| Crystal | Space group | System | Method | Remark | Result | experimental value |
|---|---|---|---|---|---|---|
| SnSi₄CGe₄ | R3m | - | r²SCAN | doubtful: it includes the strain energy of another functional's geometry | formation enthalpy 0.35 eV/atom | - |
| KAgSnF6 | F-43m | - | PBE+D3(BJ) | - | VRH Poisson's ratio 0.416; longitudinal sound velocity vl (polycrystalline) 3.556 km/s; transverse acoustic velocity vT in polycrystalline form 1.351 km/s; Debye temperature ΘD from the average sound velocity 170.1 K | - |
| InBr (indium(I) bromide) | Pm3̄m | - | PBE | - | crystallographic density Dx 5.067 g cm⁻³; average nearest-neighbour interatomic distance 3.461 Å; unit-cell edge length a 3.996 Å; average nearest-neighbor distance at the 8-coordinate In site 3.461 Å | InBr (Cmcm): density 4.98 g/cm³ |
| CdAs₂O₆ (cadmium metaarsenate) | P3̄1m | - | PBE | - | electron effective mass m* 0.24 mₑ | - |
| EuGeP₂ | P3m1 | - | r²SCAN | - | Fermi-surface average of vF 1.559 10⁵ m/s; maximum site-projected spin moment 6.416 μB | - |
| alpha-Si3N4 | P31c | +1% biaxial strain in the (11-20) plane | HSE06+D4 | - | calculated energy band gap 6.13 eV | unstrained Si3N4 (P31c): optical gap 5.6 eV (powder, diffuse reflectance edge) |
| Ag₄SbAs | P4mm | - | r²SCAN | - | density of states N(E) averaged over approximately EF ± 0.2 eV 0.411 states/eV per atom | - |
| ZnTe | P6422 | - | AM05 | - | formation enthalpy -0.27 eV/atom | ZnTe (zincblende, F-43m): formation enthalpy -119.2 kJ/mol (298 K) |
| SnMgO₂ | - | ultrathin sheet | r²SCAN | - | EA 2.84 eV | - |
| YRu₃Si₂ | P6/mmm | +3% biaxial strain parallel to (101̄0) | PET-MAD-S 1.6 (machine-learned potential) | - | total energy per atom referenced to zero strain 29.04 meV/atom; average in-plane stress (tensile positive) 9.388 GPa | - |
| Al2SiO5 | Pnnm | +1.5% uniaxial strain along [001] | PBEsol | - | mh* (harmonic average over directions) 3.106 mₑ; total energy per atom referenced to zero strain 1.943 meV/atom; σ_uniaxial (tensile > 0) 4.006 GPa | - |
| covellite copper(II) sulfide | - | under uniaxial strain of +1.2% in the [0001] direction | PBE | - | density of states N(E) averaged over approximately EF ± 0.4 eV 0.322 states/eV per atom; total energy per atom referenced to zero strain 1.059 meV/atom; σ_uniaxial (tensile > 0) 1.719 GPa | - |
| Si₄GeSn₃ | Cmm2 | - | PBEsol | - | formation enthalpy 0.12 eV/atom | - |
| Fe₃Co₄Pt | Cmmm | under uniaxial strain of -2.4% in the [001] direction | PBEsol | - | first-shell Pt bond distance (max.) 2.639 Å; average transverse strain 1.046 % | - |
| NaCl-type aluminum arsenide | - | - | PBEsol | - | density of states N(E) averaged over approximately EF ± 0.2 eV 0.395 states/eV per atom; Fermi-surface average of vF 7.545 10⁵ m/s; relative energy vs. the wurtzite polymorph 193.9 meV/atom | - |
| LaFe2BiO6 | R32 | - | PBEsol | - | crystallographic density Dx 8.239 g cm⁻³; average nearest-neighbour interatomic distance 2.031 Å; unit-cell edge length a 5.461 Å; unit-cell parameter c 13.00 Å; average nearest-neighbor distance at the 6-coordinate Fe site 1.942 Å | - |